Formula & Space group & System & Functional & Volume [Å³/atom] & experiment \\
\hline
CI4 & #121 & - & r²SCAN+D3(BJ) & 37.4 & - \\
Ag2POF5 & Imm2 & - & r²SCAN & 15.7 & - \\
Sc2CoRh3Sn2 & #69 & +3% strain applied along the [100] axis & PBEsol & 15.9 & - \\
PdAuSb2 & #164 & at p = 4 GPa & r²SCAN & 21.4 & - \\
ordered W0.6Mo0.4N & #8 & (001) in-plane biaxial strain of -1% & PET-OMat-S (machine-learned potential) & 10.2 & - \\
V12Sn2SiGe & #202 & - & PBEsol & 13.9 & - \\
L12 Ni3Ge & - & - & PBEsol & 11.0 & - \\
YRu3B2 & #191 & - & PET-OMat-S (machine-learned potential) & 13.2 & volume 13.13 Å³/atom (diffraction) \\
Zn3STe2 & #156 & - & PET-OMAD-S (machine-learned potential) & 25.0 & - \\
Ga3AlNSb3 & #25 & - & PBEsol & 22.8 & - \\
YAlPAs & #8 & - & SCAN+rVV10 & 23.2 & - \\
PdTa2O6 & #136 & - & vdW-DF3-opt1 & 12.0 & - \\
ordered Mg0.125Zn0.875Te & #121 & - & r²SCAN & 29.2 & - \\
HfZrTa2N4 & #160 & - & PET-OMat-S (machine-learned potential) & 11.3 & - \\
P & #166 & - & r²SCAN+D3(BJ) & 18.0 & P (Cmce): volume 19.03 Å³/atom (293 K, diffraction) \\
SrCu2O2 & #141 & - & PBEsol & 14.4 & - \\